Compound	Space group	Case	Theory	Remark	top zone-centre optical mode [cm-1]	experiment
sphalerite-type CdSe	-	-	r2SCAN	without LO-TO splitting	164	zone-centre TO phonon 169 cm⁻¹ (zincblende, 300 K)
Sr2K2NiO2Te2	I4/mmm	-	MACE-MPA-0 (machine-learned potential)	not the ground state; without LO-TO splitting	323	-
BeMg3Se2Te2	Pmm2	-	r2SCAN	without LO-TO splitting	454	-
CaZrV₂O₈	I4̄m2	-	PET-MAD-S 1.6 (machine-learned potential)	without LO-TO splitting	912	-
Hf₅Cd	P4/mmm	uniaxial ε_[100] = +2%, ε⊥ = 0	SevenNet-l3i5 (machine-learned potential)	without LO-TO splitting	125	-
CaZnBi	I4/mmm	-	PET-OMAD-S (machine-learned potential)	without LO-TO splitting	183	-
rock-salt InTe	-	-	BLYP	without LO-TO splitting	53	-
Ti₆O	P3̄1m	[0001] axis strained uniaxially by +3.6%	PET-OMat-S (machine-learned potential)	without LO-TO splitting	477	-
Rb2Li2ThO4	C2/m	-	PBEsol	without LO-TO splitting	566	-
1T-SnS₂	-	[11̄00] axis strained uniaxially by -2%	rev-vdW-DF2	without LO-TO splitting	333	unstrained SnS2 (P-3m1): highest zone-centre phonon 339 cm⁻¹ (single crystal, room-temperature far-infrared reflectivity)
Ba₂LuWO₆	C2/m	-	PET-OMAD-S (machine-learned potential)	without LO-TO splitting	752	-
Mo2W2Se7S	Cm	-0.5% uniaxial strain along [001]	r²SCAN+D3(BJ)	without LO-TO splitting	414	-
MnFe₂Ni	I4/mmm	(001)-plane biaxial strain: -1%	r2SCAN	doubtful: it relaxed to a cell whose proportions differ from the given one's by over 8%; without LO-TO splitting	304	-
NbSiP	P4/nmm	+4.5% shear strain between [001] and [110]	vdW-DF-C09	without LO-TO splitting	474	-
Rb3CuI2	Immm	+1% biaxial strain in the (001) plane	SG4	without LO-TO splitting	74	-
NaLi₂P	Fm3̄m	-	PET-OMat-S (machine-learned potential)	without LO-TO splitting	339	-
Li₂GeSe₃	Cc	-	MACE-MPA-0 (machine-learned potential)	without LO-TO splitting	358	-
NbMo2Si6	C222	+2% biaxial strain in the (001) plane	PBEsol	without LO-TO splitting	422	-
tetrataenite (NiFe)	-	applied [001]–[100] shear of +3.6%	MACE-MPA-0 (machine-learned potential)	without LO-TO splitting	256	-
3R-NbSe₂	-	[112̄0] axis strained uniaxially by -1%	optB88-vdW	without LO-TO splitting	273	-
LaGaCO	R3̄m	-	r2SCAN	without LO-TO splitting	653	-
W3MoS5Se3	P3m1	+1.6% uniaxial strain along [11-20], other dimensions held	r²SCAN+D3(BJ)	without LO-TO splitting	462	-
K2MgH3F	Immm	at 4.5 GPa	r²SCAN+D4	without LO-TO splitting	1486	-
ZrSn₂Te₆	C2/m	-	rVV10	without LO-TO splitting	186	-
PtTe₅	Cmmm	-	r²SCAN+rVV10	without LO-TO splitting	164	-
SnGe₅	Imm2	(010)-plane biaxial strain: +1.5%	GFN1-xTB (tight binding)	without LO-TO splitting	238	-
CsIrS2	P-3m1	-	r2SCAN	without LO-TO splitting	342	-
Sc₂GaP	Cmcm	(001)-plane biaxial strain: -1%	MACE-MPA-0 (machine-learned potential)	without LO-TO splitting	370	-
Ga3In2P4Sb	Imm2	-	r2SCAN	without LO-TO splitting	353	-
V₅Ir	Cmmm	-	SevenNet-l3i5 (machine-learned potential)	without LO-TO splitting	283	-
AgAl₇	Pmmm	-	PBEsol	without LO-TO splitting	314	-
MgCdHg₂Se₄	I4̄2m	-	PET-OMAD-S (machine-learned potential)	without LO-TO splitting	270	-